compound & space group & system & theory & remark & result & experiment \\
\hline
NbBiNaCs$_{4}$O$_{3}$ & Cmc2$_{1}$, no. 36 & - & r2SCAN+rVV10 & - & mass density 3.99 g cm⁻³; E$_{compound}$ − E$_{competing}$ phases 178 meV per atom; cohesive energy 3.73 eV per atom; Fermi-level density of states 0.42 per eV per atom & - \\
zinc uranate (ZnUO$_{4}$) & Cmmm, no. 65 & - & r2SCAN & - & modulus of elasticity in shear 54 GPa; Young modulus 144 GPa & - \\
Rh$_{2}$KO$_{4}$ & Pmmn, no. 59 & - & r2SCAN & - & modulus of elasticity in shear 37 GPa; Young modulus 96 GPa & - \\
Zn7Ge(SH)8Cl8 & P1 & - & r2SCAN & - & self-trapped hole (STH) level above E$_{v}$ 2.50 eV; self-trapped hole (STH) binding energy 1.13 eV & - \\
YScRh2Te2 & P-4m2 & - & r2SCAN+rVV10 & - & modulus of elasticity in shear 52 GPa; Young modulus 136 GPa & - \\
FePd8 & Immm & - & r2SCAN & - & magnetization M 0.68 Bohr magnetons per atom & - \\
VSrSi$_{2}$O$_{6}$ & C2/c, no. 15 & - & r2SCAN+U & - & K$_{0}$ 123 GPa & - \\
TcMoW$_{2}$TaO$_{15}$ & P-1, no. 2 & - & r2SCAN & - & surface energy weighted by Wulff facet area fractions 0.27 J/m2; proportion of the equilibrium particle surface occupied by the dominant facet type 69 %; flatness of the Wulff construction 3.8; elongation of the equilibrium crystal habit 1.32; Wadell sphericity of the Wulff polyhedron 0.62; ΔE$_{f}$ (5 nm particle) -2.129 eV per atom & - \\
AlYI$_{6}$ & P-1, no. 2 & - & r2SCAN+rVV10 & - & average volume per atom 41.4 A^3/atom & - \\
Au$_{3}$Re$_{4}$Ta$_{8}$ & I4/mmm, no. 139 & (001)-oriented surface & r2SCAN & - & surface energy σ 1.51 J/m2 & - \\
ThSi$_{2}$N$_{2}$ & P-3m1, no. 164 & neutral N vacancy defect (Vac$_\text{N}$), in the nitrogen-rich limit & r2SCAN+D4 & - & ΔE$_{f}$ 2.78 eV & - \\
TaTi$_{2}$B$_{6}$ & R-3m, no. 166 & (20-25)-oriented surface & r2SCAN & - & surface energy σ 3.14 J/m2 & - \\
W$_{23}$UN$_{48}$ & C222, no. 21 & - & r2SCANh & - & enthalpy of formation -0.26 eV per atom & - \\
MoVLiO$_{6}$ & P2$_{1}$/m, no. 11 & - & HSE06 & - & calculated minimum vertical gap between the valence and conduction bands 4.16 eV; calculated band gap with SOC 4.08 eV & - \\
In4GeS4 & Pa-3 & (111) surface, another cut & r2SCAN & may be polar & surface energy σ 0.65 J/m2 & - \\
HgCaCs$_{2}$F$_{6}$ & R3, no. 146 & - & HSE06 & - & calculated band-gap energy 5.27 eV & - \\
delafossite cuprous ferrite & - & - & r2SCANh & - & average volume per atom 11.3 A^3/atom & volume 11.41 Å³/atom (diffraction) \\
Mo$_{2}$V$_{2}$O$_{7}$ & P-1, no. 2 & - & r2SCAN & - & magnetization M 0.36 Bohr magnetons per atom & - \\
Nb$_{6}$O & Pmma, no. 51 & (100)-oriented surface & r2SCAN & - & surface energy σ 1.98 J/m2 & - \\
Sb$_{2}$SeS$_{2}$ & C2/m, no. 12 & (401)-oriented surface & r2SCAN+rVV10 & - & surface energy σ 0.20 J/m2 & - \\
LaKSe$_{2}$ & R-3m, no. 166 & - & r2SCAN+rVV10 & - & mass density 4.38 g cm⁻³; E$_{compound}$ − E$_{competing}$ phases -104 meV per atom; cohesive energy 4.74 eV per atom & - \\
Nb$_{3}$CuO$_{8}$ & Cmcm, no. 63 & - & r2SCAN & - & mass density 3.93 g cm⁻³; E$_{compound}$ − E$_{competing}$ phases 53 meV per atom; cohesive energy 6.37 eV per atom & - \\
ordered AlSe$_{0.25}$S$_{0.75}$ & P6$_{3}$/mmc, no. 194 & - & an optimally tuned hybrid (PBE-based) & - & optimally tuned short-range exact-exchange fraction 33.1 %; spread Ω of the Wannier function used in the optimal tuning 2.24 Å² & - \\
Sr$_{2}$BaO$_{3}$ & Immm, no. 71 & - & r2SCAN & - & average volume per atom 18.5 A^3/atom & - \\